First-principles data

When Ti4CN3 (space group P4/mmm) (+1% uniaxial strain parallel to [001]) is calculated with PET-OMAD-S (machine-learned potential), the mean atomic volume is 9.5 A^3/atom.
When epsilon-CoSi (+1% (111) biaxial strain) is calculated with GGA-PBE, the calculated energy gap is 0.00 eV.
In the lab, In0.5Ga0.5N (alloy, wurtzite, P63mc) shows a band gap of 1.75 eV (film, 295 K, optical absorption). We ran GGA-PBE on InGaN2 (space group P3m1) (+2% (0001) biaxial strain, out-of-plane dimension fixed) and found that its calculated energy gap is 0.30 eV.
Measurements on MgTe (P63mc) find a band gap of 3.49 eV (β, wurtzite, direct). We ran HSE06@PBE on wurtzite MgTe (space group P63mc) (started as Cmc21) and found that its calculated energy gap is 3.14 eV.
When ZrSiC2 (space group P3m1) (P3m1 ordered phase, 38% dissimilar pairs) is calculated with PET-OMat-S (machine-learned potential), the ΔE_f is -0.02 eV/atom.
When TiWRuNi (space group P4mm) is calculated with PET-OMat-S (machine-learned potential), the mean atomic volume is 14.3 A^3/atom.
When ScZrRu3Ni3 (space group P-4m2) (at 5 GPa) is calculated with PET-MAD-S 1.6 (machine-learned potential), the mean atomic volume is 13.6 A^3/atom.
Experiment gives TiN (Fm-3m) a C44 of 163 GPa (cubic), a Poisson's ratio of 0.25, a longitudinal speed of sound of 9.4 km/s (Brillouin scattering), a transverse speed of sound of 5.72 km/s (Brillouin scattering) and a Debye temperature of 636 K (rock-salt (B1)). When rock-salt TiN (space group Fm-3m) is calculated with BLYP, the elastic constant C44 is 160.8 GPa, the Voigt-Reuss-Hill Poisson ratio ν_VRH is 0.229, the longitudinal wave velocity of the polycrystalline aggregate is 9.770 km/s, the S-wave velocity of the polycrystalline material is 5.794 km/s and the θ_D from elastic constants is 887.2 K.
When KNaBr2 (space group P-3m1) is calculated with DFT-LDA, the mean atomic volume is 28.5 A^3/atom.
When Li2MnV3O8 (space group P63mc) ([1-100], [0001] shear strain component = +4.5%) is calculated with SCAN, the largest local spin magnetic moment μ_spin is 4.155 Bohr magnetons.
When Fe15Co (space group Pm-3m) is calculated with GGA-PBEsol, the calculated energy gap is 0.00 eV.
Experimentally, HfAl (Cmcm) has a density of 9.042 g/cm³ (X-ray). When HfAl (space group P-6m2) is calculated with GGA-PBEsol, the density ρ is 8.980 g cm⁻³, the mean nearest-neighbor separation is 2.979 angstrom, the unit-cell edge length a is 3.012 angstrom, the c is 4.837 angstrom and the average Al-site bond length (12 nearest neighbors) is 2.995 angstrom.
When Rb4ZnHgCl8 (space group Pm) (on the lattice of Cs4ZnHgCl8) is calculated with vdW-DF-cx, the effective mass of electrons is 0.84 m_0.
We ran HSE06+D3(BJ) on Sr2MgB2S6 (space group C2/m) and found that its calculated energy gap is 2.56 eV.
When Rh2AgCu3 (space group Pm) is calculated with GGA-PBE, the mean atomic volume is 13.9 A^3/atom.
When InAuPdSn (space group F-43m) is calculated with r²SCAN, the unit-cell edge length a is 6.848 angstrom, the density ρ is 11.10 g cm⁻³ and the mean nearest-neighbor separation is 2.965 angstrom.
We ran GGA-PBEsol on YNi4B (space group P6/mmm) and found that its unit-cell edge length a is 4.915 angstrom, its c is 6.877 angstrom, its density ρ is 7.721 g cm⁻³ and its mean nearest-neighbor separation is 2.229 angstrom.
When Cu2Al3 (space group P-3m1) (+1.6% (0001) biaxial strain) is calculated with r²SCAN, the lowest zone-centre optic mode frequency (negative when imaginary) is 115.3 1/cm.
When Al4PAs3 (space group Amm2) is calculated with SevenNet-l3i5 (machine-learned potential), the compression modulus is 72 GPa.
When Ru3Pt2Ni3 (space group P4mm) is calculated with PET-OMat-S (machine-learned potential) (remark: without LO-TO splitting), the highest phonon wavenumber at q = 0 (without LO–TO splitting) is 232 1/cm.
When Nb3MoS4Se4 (space group Pm) is calculated with r²SCAN+rVV10 (remark: doubtful), the D(E) averaged from about 0.4 eV below to about 0.4 eV above E_F is 0.539 states/eV per atom.
When spinel MgGa2O4 (+4.5% (001) biaxial strain, out-of-plane dimension fixed) is calculated with DFT-LDA, the mean nearest-neighbor separation is 2.001 angstrom, the distance from magnesium to the closest atom in its first coordination shell is 2.031 angstrom and the longest Mg bond length in the first coordination shell is 2.031 angstrom.
When CdInAlO4 (space group R3m) is calculated with GGA-PBE, the harmonic mean of the directional hole effective masses is 2.899 m_0, the VRH shear modulus G is 39.57 GPa, the Young's modulus (Voigt–Reuss–Hill average) is 108.9 GPa, the elastic constant C11 is 199.7 GPa and the elastic constant C12 is 106.1 GPa.
When In2GaN3 (space group Cm) (-1.5% biaxial strain in the (010) plane) is calculated with PET-MAD-S 1.6 (machine-learned potential), the strain energy per atom is 5.263 meV atom⁻¹ and the average in-plane stress (tensile positive) is -4.037 GPa.
When MnHg2S3 (space group I-4m2) is calculated with MACE-MPA-0 (machine-learned potential), the mean atomic volume is 25.1 A^3/atom.
We ran GGA-PBE on a two-dimensional (2D) nanosheet of GeBi2S2Te2 (ΔL/L_0 = +3.2% along the in-plane direction orthogonal to a shortest lattice vector, other dimensions clamped) (remark: doubtful) and found that its conduction band minimum below the vacuum level is 4.93 eV.
As measured, unstrained SrRuO3 (Pnma) has a volume of 12.08 Å³/atom (diffraction). When SrRuO3 (space group I4/mcm) (+0.75% biaxial strain in the (001) plane) is calculated with PET-OMat-S (machine-learned potential), the mean atomic volume is 12.5 A^3/atom.
When LuBiGa2O6 (space group P4/mmm) is calculated with r²SCAN, the effective mass of electrons is 0.36 m_0.
When Si (Fd-3m) is measured, the volume is 20.02 Å³/atom (298 K, diffraction). When simple cubic Si (Pm-3m starting model) is calculated with optB88-vdW, the mean atomic volume is 17.1 A^3/atom.
In experiments on unstrained NbP (NbP type, room-temperature phase, I41md), a = 3.325, c = 11.38 Å. In experiments on unstrained NbP (β, I41md), the density is 6.48 g/cm³. We ran GGA-PBE on NbP (space group I41md) (-1.5% uniaxial strain parallel to [001]) and found that its unit-cell edge length a is 3.356 angstrom, its c is 11.27 angstrom, its density ρ is 6.481 g cm⁻³, its mean nearest-neighbor separation is 2.533 angstrom, its distance from niobium to the closest atom in its first coordination shell is 2.533 angstrom and its longest Nb bond length in the first coordination shell is 2.546 angstrom.
We ran PBE+D3(BJ) on MgZnAsI (space group P3m1) and found that its mean atomic volume is 28.5 A^3/atom.
When hcp Mg (+3% (10-10) biaxial strain) is calculated with PBE+D3(BJ), the lowest zone-centre optic mode frequency (negative when imaginary) is 116.6 1/cm.